Al4PAs3 (I-42m); LDA; volume per atom: 21.8 A^3/atom
Pd7Li (Fm-3m); r2SCAN; volume per atom: 14.6 A^3/atom
InGa5B2P8 (R3m); HISS+SOC; volume per atom: 18.4 A^3/atom
TaVWRu (P4mm), -3% uniaxial strain along [110]; rev-vdW-DF2; volume per atom: 15.0 A^3/atom
LiScSn2O6 (R3), -2.4% uniaxial strain along [0001]; r2SCAN+rVV10; volume per atom: 11.2 A^3/atom
FrGaS2 (C2/c); optB86b-vdW; volume per atom: 31.1 A^3/atom
Sr2TiPbO6 (Fm-3m); MACE-MPA-0 (machine-learned potential); volume per atom: 13.9 A^3/atom
MgZn4SeTe4 (Imm2), -2.4% uniaxial strain along [001]; PBEsol; volume per atom: 27.6 A^3/atom
Cu6ZnAl (P-6m2); rMS-RPBEl; volume per atom: 12.1 A^3/atom
AuCu (C2/m); HSEsol; volume per atom: 14.3 A^3/atom; vs lab value: AuCu (P4/mmm): volume 14.39 Å³/atom (diffraction)
SrHfNiAs2 (I-4m2); PET-OMat-S (machine-learned potential); volume per atom: 21.9 A^3/atom
InGaAl2Sb2As2 (Cm), +1.2% uniaxial strain along [010]; r2SCAN; volume per atom: 27.4 A^3/atom